compound; symmetry; case; method; remark; result; lab value
Al2In4As5Sb; Cm; -; r2SCAN0; -; calculated direct gap Eg,dir 1.331 eV; -
MgAl2O4; R3m; -; HSE06@PBE; -; calculated band-gap energy 6.23 eV; -
MoWNb2O8; Cmm2; -; PET-OMat-S (machine-learned potential); "doubtful: it relaxed to a cell whose proportions differ from the given one's by over 8%; without LO-TO splitting"; highest Γ-point phonon frequency 759 cm⁻¹; -
Au2Cu2SnSb; I4mm; -; PET-OMat-S (machine-learned potential); -; V/N 18.9 Å3/atom; -
Zn4SSe2Te; Pmm2; ε_[100] = -1%, uniaxial; GLLB-SC; -; calculated direct gap Eg,dir 1.968 eV; -
PdPtTeSe3; Pc; -; DFT-LDA; doubtful: it includes the strain energy of another functional's geometry; formation enthalpy -0.21 eV per atom; -
MgB2Br8; P-3m1; -; PBEsol+D3; -; calculated direct gap Eg,dir 2.028 eV; -
NbTiCrN3; P3m1; -3% (0001) biaxial strain; GGA-PBEsol; -; "unit-cell parameter a 2.914 Å; c-axis lattice parameter 7.453 Å; crystal density 7.112 g cm⁻³; mean nearest-neighbour (NN) spacing 2.063 Å; smallest first-neighbour distance of nitrogen 2.017 Å; longest center-to-vertex distance in the N coordination polyhedron 2.183 Å"; -
Cs2HF; R-3m; +2.4% uniaxial strain along [0001]; HSE06@PBE; -; calculated band-gap energy 4.11 eV; -
LiH; Fm-3m; -; GGA-PBEsol; -; "crystal density 0.842 g cm⁻³; mean nearest-neighbour (NN) spacing 1.986 Å; unit-cell parameter a 3.973 Å; mean bond length between the Li site and its 6 nearest neighbours 1.986 Å"; density = 0.775 g/cm³ (298 K, X-ray lattice constant), a = 4.1 Å
NbZr5N6; C2/m; -; DFT-LDA; -; average DOS within approximately ±0.4 eV of the Fermi level 0.357 states/eV per atom; -
Sn4S3Se5; Cm; -2% (100) biaxial strain; HSEsol; -; calculated band-gap energy 1.14 eV; -
HfFeSi; Pnma; -; GGA-PBE; -; formation enthalpy -0.77 eV per atom; -
Ag; Fm-3m; at 4 GPa; TPSS; -; V/N 16.5 Å3/atom; Ag (Fm-3m) at ambient pressure: volume = 17.05 Å³/atom (293 K, diffraction)
MoOsK2O6; P4/mmm; -; PET-OMat-S (machine-learned potential); -; lowest optical phonon frequency at Γ (imaginary shown as negative) 114.5 cm⁻¹; -
Al3Ti2; R-3m; -; GGA-PBE; -; average DOS within approximately ±0.2 eV of the Fermi level 1.020 states/eV per atom; -
In4Te2SeS; -; two-dimensional crystal, uniaxially strained by +1.5% along a shortest lattice vector; r2SCAN+rVV10; doubtful; EA 4.29 eV; -
ZrWC2; R-3m; -; DFT-LDA; doubtful: it includes the strain energy of another functional's geometry; formation enthalpy -0.49 eV per atom; -
MoCdLa2O6; R-3; -1% (0001) biaxial strain; GGA-PBEsol; -; "average DOS within approximately ±0.2 eV of the Fermi level 0.406 states/eV per atom; spin polarization ratio near the Fermi energy 99.99 %; maximum spin magnetic moment on a single atom 0.939 μ_B; strain-induced change in total energy 2.735 meV per atom; average in-plane stress (σxx + σyy)/2 (tensile > 0) -2.814 GPa"; -
Mo2Te3S; -; sheet, +1.2% biaxial strain in its plane; DFT-LDA; -; "strain-induced change in total energy 3.686 meV per atom; mean in-plane 2D stress (positive = tensile) 1.464 N/m"; -
ZrSiO4; F-43m; -1% (110) biaxial strain; r²SCAN; -; V/N 23.2 Å3/atom; unstrained ZrSiO4 (I41/amd): volume = 10.90 Å³/atom (diffraction)
CaBaOSe; P4/mmm; under 4.5 GPa pressure; GGA-PBE; -; ΔV/V0 -7.406 %; -
AgGaSeS; I212121; -3% biaxial strain in the (001) plane; PET-MAD-S 1.6 (machine-learned potential); -; V/N 22.7 Å3/atom; -
AgAuCsCl3; Ama2; +1.2% (001) biaxial strain; GGA-PBE; -; "longest center-to-vertex distance in the Au coordination polyhedron 2.331 Å; out-of-plane strain normal to (001) -0.253 %"; -
Zr3PtS8; R-3m; -3% biaxial strain in the (11-20) plane; GGA-PBE; -; "unit-cell parameter a 7.277 Å; c-axis lattice parameter 16.71 Å; crystal density 4.606 g cm⁻³; mean nearest-neighbour (NN) spacing 2.488 Å; smallest first-neighbour distance of zirconium 2.541 Å; longest center-to-vertex distance in the Zr coordination polyhedron 2.584 Å"; -
CdMgGe2O6; R3; keeping the MgCdSn2O6 lattice; HSE06@PBE; -; calculated direct gap Eg,dir 2.672 eV; -
ZnCNi3; Pm-3m; -; GGA-PBE; -; formation enthalpy -0.08 eV per atom; -
BiCd3As; Cmme; -; PET-MAD-S 1.6 (machine-learned potential); doubtful: it relaxed to a cell whose proportions differ from the given one's by over 8%; formation enthalpy 0.05 eV per atom; -
GaIn3N4; Pm; +1.5% shear deformation between [001] and [010]; GGA-PBEsol; -; "strain-induced change in total energy 0.623 meV per atom; shear stress τ 0.906 GPa"; -
LuRbSe2; R-3m; -; GGA-PBE; -; lowest optical phonon frequency at Γ (imaginary shown as negative) 63.08 cm⁻¹; -
MnCrSi2; P21; ε_[010] = +1%, uniaxial; GGA-PBE; -; V/N 12.0 Å3/atom; -
Ru3Co; P-6m2; keeping the CoCu3 lattice; GGA-PBE; -; "mean nearest-neighbour (NN) spacing 2.516 Å; mean bond length between the Ru site and its 12 nearest neighbours 2.552 Å"; -